| formula | space group | observed | theory | result |
|---|---|---|---|---|
| PdSeIBr | P1̄, No. 2 | - | r²SCAN+rVV10 | net magnetic moment 0.00 μB/atom |
| spinel CaMn₂O₄ | I4₁/amd, No. 141 | CaMn2O4 (marokite, Pbcm): density = 4.63 g/cm³ (calculated from X-ray cell) | r²SCAN+U | density 4.09 g/cm³; energy above competing phases 74 meV/atom |
| Hf₂VRe₃ | P6₃/mmc, No. 194 | - | the learned potential PET-OMATPES, at its own relaxed structure and not DFT's | volume in a learned potential, at its own relaxed structure 16.89 Å³ per atom; formation energy in a learned potential, at its own relaxed structures -0.496 eV per atom; energy above rivals in a learned potential, at its own relaxed structures -33 meV per atom |
| TiCl3 | C2/m | TiCl3 (R-3): volume = 24.04 Å³/atom (diffraction) | r²SCAN+rVV10 | volume 25.9 Å³/atom |